1. Hf2NbCN2 (space group Imm2): PET-OMAD-S (machine-learned potential) (remark: without LO-TO splitting) highest optical phonon frequency at Γ 641 cm⁻¹
2. MnP-type NiSi (space group Pnma), +1% isotropic strain within the (001) plane: DFT (PBE) (remark: without LO-TO splitting) highest optical phonon frequency at Γ 387 cm⁻¹ [measured: NiSi (Pnma): highest zone-centre phonon = 398 cm⁻¹ (film, Raman scattering at room temperature)]
3. Fe2CoPd (space group P4/mmm): MACE-MPA-0 (machine-learned potential) (remark: without LO-TO splitting) highest optical phonon frequency at Γ 254 cm⁻¹
4. OsCo (space group Pm-3m): DFT (PBEsol) (remark: without LO-TO splitting) highest optical phonon frequency at Γ 212 cm⁻¹